First-principles data

Ag2Sr3 (#148); r2SCAN+rVV10; cell volume per atom: 34.9 Å³/atom; vs measured: volume 35.54 Å³/atom (diffraction)
ZrSnSe4 (P2/m); r2SCAN; cell volume per atom: 27.6 Å³/atom
Ni3Cu2Li5O10 (#2); r2SCAN; cell volume per atom: 8.4 Å³/atom
MoSi2-type Pd2Hf; r2SCAN; cell volume per atom: 16.8 Å³/atom
BeGeP2 (I-42d); r2SCAN; cell volume per atom: 17.5 Å³/atom
RuTcZrSc (#216); PBEsol; cell volume per atom: 16.5 Å³/atom
Y2AlTe (Cmcm); r2SCAN+rVV10; cell volume per atom: 27.0 Å³/atom
DyNi3Be2 (P6/mmm); r2SCAN; cell volume per atom: 12.1 Å³/atom
Chevrel phase Mo6CaSe8; r2SCAN+rVV10; cell volume per atom: 20.7 Å³/atom
In3Se2S2 (#12); r2SCAN+rVV10; cell volume per atom: 25.2 Å³/atom
Mn4TbSi2 (#65); r2SCAN; cell volume per atom: 15.6 Å³/atom
Ni3RhGa4 (P4/mmm); r2SCAN; cell volume per atom: 12.3 Å³/atom